{"compound": "β-gallium(II) sulfide", "space_group": "P63/mmc", "method": "PET-OMATPES (a learned potential that was trained on r²SCAN), at its own relaxed structure and not DFT's", "ΔEf [eV per atom]": -0.76, "measured": "formation enthalpy = -196 kJ/mol"}
{"compound": "tetragonal Sr-122 (SrFe2As2)", "space_group": "I4/mmm", "method": "rVV10", "ΔEf [eV per atom]": -0.50}
{"compound": "monoclinic gold(III) chloride (AuCl3)", "space_group": "P21/c", "method": "r²SCAN+D3", "ΔEf [eV per atom]": -0.44, "measured": "formation enthalpy = -115.1 kJ/mol (298 K)"}
{"compound": "alpha-ThC2", "space_group": "C2/c", "method": "SCAN", "ΔEf [eV per atom]": -0.33, "measured": "formation enthalpy = -117.2 kJ/mol (monoclinic, 298 K)"}
{"compound": "AlOCl", "space_group": "Pmmn", "method": "revPBE", "remark": "it relaxed far from the starting structure", "ΔEf [eV per atom]": -2.22, "measured": "formation enthalpy = -794.8 kJ/mol (powder, 298 K, solution calorimetry)"}
{"compound": "Ba9SrTi10O30", "space_group": "P4", "method": "BLYP", "remark": "it relaxed far from the starting structure", "ΔEf [eV per atom]": -3.22}
{"compound": "monoclinic Cs2Ge3S8Zn", "space_group": "P21/c", "method": "rVV10", "remark": "it relaxed far from the starting structure", "ΔEf [eV per atom]": -0.76}
{"compound": "wurtzite cadmium sulfide", "space_group": "P63mc", "method": "r²SCAN+D4", "ΔEf [eV per atom]": -0.81, "measured": "formation enthalpy = -162 kJ/mol (α (hexagonal), 298 K)"}
{"compound": "D022 titanium trialuminide", "space_group": "I4/mmm", "method": "r²SCAN-L", "ΔEf [eV per atom]": -0.42, "measured": "formation enthalpy = -142.3 kJ/mol, or -0.3687 eV/atom (γ)"}
{"compound": "β-potassium sulfate", "method": "optB88-vdW", "ΔEf [eV per atom]": -2.03, "measured": "formation enthalpy = -1437.8 kJ/mol (arcanite, 298 K)"}
{"compound": "pyrochlore yttrium dititanate", "method": "HSEsol", "ΔEf [eV per atom]": -3.61, "measured": "formation enthalpy = -3870 kJ/mol (powder, 298.15 K, oxide melt solution calorimetry)"}
{"compound": "tetragonal Br5Pb2Rb", "space_group": "I4/mcm", "method": "revTPSS", "ΔEf [eV per atom]": -1.20}
{"compound": "calcium oxide (CaO)", "method": "r²SCAN+D3", "ΔEf [eV per atom]": -3.30, "measured": "formation enthalpy = -635.09 kJ/mol (lime, 298 K, calorimetry)"}
{"compound": "gallium antimonide (GaSb)", "method": "hybrid DFT (HSE06)", "ΔEf [eV per atom]": -0.25, "measured": "formation enthalpy = -41.9 kJ/mol"}
{"compound": "sillenite-type Bi12O20Ti", "method": "BEEF-vdW", "ΔEf [eV per atom]": -1.41}
{"compound": "chalcopyrite lithium gallium telluride", "space_group": "I-42d", "method": "HSE06+D3", "ΔEf [eV per atom]": -0.71}